Computed values

At the DFT (PBEsol) level, tetragonal silicon ditelluride (I-42d, #122) shows a highest zone-centre vibration of the computed cell of 374.4 cm⁻¹. At the DFT (PBEsol) level, CuAgZnSnS4 (I-4) shows a highest zone-centre vibration of the computed cell of 329.4 cm⁻¹ and an energy of mixing from Cu2ZnSnS4 and Ag2ZnSnS4 in the I-42m structure of 2.398 meV/atom. At the r2SCAN meta-GGA level, monoclinic Ti4AlSn (C2/m, #12) shows a calculated band gap of 0.00 eV. According to DFT (PBEsol), wurtz-stannite Ag2CdSiS4 ((010) plane strained biaxially by +2.4%) has a lowest optical phonon at the zone centre (negative if imaginary) of 34.44 cm⁻¹. At the r2SCAN meta-GGA level, cubic ordered SrBr1.75Cl0.25 (P-43m, #215) shows a hole mass (harmonic mean over directions) of 0.906 m_e, a highest zone-centre vibration of the computed cell of 147.0 cm⁻¹ and an energy of mixing from SrCl2 and SrBr2 in the Fm-3m structure of 6.299 meV/atom. According to DFT-LDA, tetragonal Nb2Zn (P4/nmm, #129) has a volume of 16.2 Å³ per atom. At the r2SCAN meta-GGA level, trigonal ZnNbF6 (P312, #149) ((0001) plane strained biaxially by +2.4%) shows a volume of 13.1 Å³ per atom. According to HSE06 hybrid DFT, Cd3SSe2 (Cc) has a volume of 27.8 Å³ per atom. According to DFT (PBEsol), monoclinic V3Si2Ge4 (C2, #5) has a calculated band gap of 0.00 eV. At the PET-OMat-S (machine-learned potential) level, tetragonal TaPd (P4/nmm, #129) ((001) plane strained biaxially by +1.5%) shows a volume of 16.9 Å³ per atom. At the DFT (PBEsol) level, Pb2ZrTaO6 (R3m) shows a volume of 13.8 Å³ per atom. At the r2SCAN meta-GGA level, KPd2H (Fd-3m) shows a volume of 17.2 Å³ per atom. At the HSE06 hybrid DFT level, trigonal Zr3Al3Si2C4 (P-3m1, #164) shows a lowest optical phonon at the zone centre (negative if imaginary) of 10.17 cm⁻¹. According to r2SCAN meta-GGA, hexagonal Sc3RhAl3Sn2 (P-62m, #189) has a resistivity from phonons at 300 K (in the basal plane) of 32.34 μΩ cm, a resistivity from phonons at 300 K (along c) of 34.77 μΩ cm, an electron-phonon coupling constant λ of 0.248 and an electrons' mean free path at 300 K of 8.796 nm. At the DFT-LDA level, rhombohedral ordered InAs0.8Sb0.2 (R3m, #160) (uniaxial [11-20] strain of +1.5%, laterally clamped) shows a calculated band gap of 0.00 eV. At the vdW-DF3-opt1 level, hexagonal ScPdSi (P-6m2, #187) shows an energy of formation of -0.97 eV per atom. According to r2SCAN meta-GGA, D1a WNi4 ([100] axis strained uniaxially by +1%) (remark: without LO-TO splitting) has a top optical phonon of 269 cm⁻¹. According to QSGW, CsNaPH (P3m1) has a calculated band gap of 2.94 eV. At the GAM level, trigonal Mg2Cd4SeTe5 (P3m1, #156) shows an elastic constant C13 of 18.84 GPa, an elastic constant C33 of 55.35 GPa, an elastic constant C44 of 11.67 GPa, a Poisson's ratio (Hill average) of 0.312, a longitudinal speed of sound in a polycrystal of 3.236 km/s and a transverse speed of sound in a polycrystal of 1.691 km/s. At the DFT (PBEsol) level, SrB2SiS6 (P1) (on the lattice of BaB2SiS6) shows a static permittivity of 13.0. According to Stillinger-Weber (force field), zinc-blende cadmium sulfide ((111) plane strained biaxially by +1%) has a volume of 25.2 Å³ per atom. Measurements on unstrained CdS (F-43m) find a volume of 24.81 Å³/atom (diffraction). According to r2SCAN meta-GGA, trigonal Nb2Ta4Mo3 (P-3m1, #164) has a volume of 17.1 Å³ per atom. According to r2SCAN meta-GGA, In2AlGaP3As (Cm) (+1% biaxial strain in the (010) plane) (remark: doubtful) has a mean electronic relative permittivity of 9.503 and a long-wavelength refractive index (mean over directions) of 3.083. According to LDA (VWN), tetragonal PtPd (I41/amd, #141) has a density of states within about 0.2 eV of the Fermi level of 1.993 states/eV per atom and a mean Fermi velocity of 2.807 10⁵ m/s.